compound & space group & system & observed & theory & remark & result \\
\hline
Ag2TeS & Cmc21 & (110) face, 12.2 Å film & - & DFT-HSE06 & doubtful & calculated bandgap 0.60 eV \\
Zn2Al13Ga9Sr6 & C222 & far pair & - & HISS & - & electronic DOS in a window of about ±0.4 eV centered on the Fermi energy 0.186 states/eV per atom \\
Al2In3P5 & C2 & (100) face, 4.5 Å film & - & DFT-PBEsol & - & specific surface energy 1.07 J/m² \\
Ba2AlBiO6 & Fm-3m & - & - & BLYP+D3(BJ) & - & cell volume per atom 14.1 A^3/atom \\
RuK2F2Cl4 & C2/m & H_i (q = 0), 36-atom cell, from the pure elements & - & MACE-MPA-0+D3(BJ) (machine-learned potential) & - & defect formation energy 2.00 eV \\
beta-PbO2 & P42/mnm & (110) face, 7.1 Å film & bulk PbO2 (β, P42/mnm): optical gap = 1.7 eV & DFT-PBEsol & - & calculated bandgap 0.42 eV \\
Y2SrO4 & Cmcm & Na_Sr, 25% Na & undoped Y2SrO4 (Pnma): band gap = 6.1 eV (vacuum-ultraviolet reflectance) & DFT-HSE06 & - & calculated widest band gap in the vicinity of the Fermi level 3.638 eV; calculated occupied-unoccupied gap 0.966 eV; total spin magnetic moment of the cell 1 μ_B; largest atomic spin magnetic moment 0.453 μ_B \\
Zn3HgTe4 & Cm & - & - & BEEF-vdW & doubtful: it includes the strain energy of another functional's geometry & E_form -0.35 eV atom⁻¹ \\
Al3Pt & Pnma & (100) face, 13.7 Å film & - & mBEEF & - & work function Φ 4.46 eV \\
Cu2Au3 & - & (001) surface slab, about 13 Å thick ({111} on the underlying tetragonal axes) & - & DFT-HSE06 & - & work function Φ 4.75 eV \\
rock-salt NbC & Fm-3m & - & - & mBEEF & - & electronic DOS in a window of about ±0.4 eV centered on the Fermi energy 0.349 states/eV per atom \\
In2AuBa8 & C2/m & (001) face, 7.6 Å film & - & r2SCAN+SOC & - & work function Φ 2.50 eV \\
Ga4InNAs4 & Cm & - & - & DFT-HSE06 & doubtful: it includes the strain energy of another functional's geometry & E_form -0.28 eV atom⁻¹ \\
Cu8Ni4Y & C2/m & V_Cu (q = 0) (10-fold site), 26-atom cell, from the pure elements & - & DFT-r2SCAN & - & defect formation energy 1.33 eV \\
Ga2SeTe2 & Cc & (010) face, 14.0 Å film & bulk Ga2SeTe2 (defect zincblende with ordered vacancy planes, F-43m): band gap = 1.22 eV (optical transmission and reflectance) & HISS & - & calculated bandgap 1.70 eV \\
CuPN2 & I-42d & - & - & DFT-HSE06 & - & calculated widest band gap in the vicinity of the Fermi level 3.334 eV; calculated occupied-unoccupied gap 3.334 eV \\
Ga2Zn2Pt2Mg & R-3m & Al_Pt, 1 in 8 & - & DFT-r2SCAN & - & substitution energy 2.13 eV \\
Ru2BaO6 & P-31m & Cl_O, 16.7% Cl & - & DFT (LDA) & doubtful: the average over energy may be far from the value at the Fermi level itself, and can even change the other way & electronic DOS in a window of about ±0.4 eV centered on the Fermi energy 0.588 states/eV per atom \\
AlN & - & vanadium atom occupying an Al lattice site, 1 in 36 & - & DFT-PBEsol & - & substitution energy 2.62 eV \\
Ni6ZnAl8 & R-3 & neutral Ni-on-Al antisite (6-fold site), 60-atom cell, from the pure elements & - & DFT-HSE06 & doubtful: it includes the strain energy of another functional's geometry & defect formation energy 2.13 eV \\
Au8Ge & I4/mmm & (110) face, 6.2 Å film & - & HSE03 & doubtful: it includes the strain energy of another functional's geometry & specific surface energy 0.93 J/m² \\
Hf2Ge & I4/mcm & Mg substituting for Hf, 1 in 16 & - & HSE12s & - & electronic DOS in a window of about ±0.4 eV centered on the Fermi energy 0.420 states/eV per atom \\
Nb2Co3Sn & P63/mmc & - & - & DFT-r2SCAN & - & lattice parameter a 4.995 Å; lattice parameter c 7.829 Å; calculated density 9.450 g cm⁻³; average nearest-neighbor distance 2.512 Å; shortest interatomic distance d_min 2.316 Å \\
Cu4Hf3Ge2 & P-62m & - & - & DFT-PBEsol & - & electronic DOS in a window of about ±0.4 eV centered on the Fermi energy 0.334 states/eV per atom \\